## HfZr2SeS5 (space group Cm)
rVV10 results
cell volume per atom: 24 Å³ per atom

## SiO$_{2}$ (space group I$\bar{4}$, tetragonal)
HISS results
cell volume per atom: 16 Å³ per atom
measured: SiO2 (P3221): volume = 12.55 Å³/atom (diffraction)

## AgCu2SbTe4 (space group I-42m)
rev-vdW-DF2 results
cell volume per atom: 31 Å³ per atom

## KVOBr$_{3}$Cl (space group P1, triclinic)
PBEsol results
cell volume per atom: 25 Å³ per atom